DFT results

PBE+D3 predicts that the (100) surface of GaAl2P3 in I-4m2 (7.8 Å film) has an electron affinity of 4.1 eV.
PBEsol predicts that a neutral Te vacancy (next to 1 Bi and 2 Sc) in a sheet of BiScSeTe2 (20-atom cell) (remark: doubtful) has an electron affinity of 4.7 eV.
PBEsol predicts that a neutral S-on-Se antisite defect in Ge<sub>2</sub>SSe in Cm (36-atom cell, from the pure elements) has a defect formation energy of -0.1 eV.
PBE+D4 gives indium(III) telluride in R-3m a volume of 30 Å³ per atom. Experiment gives In2Te3 (F-43m) a volume of 35.18 Å³/atom (diffraction).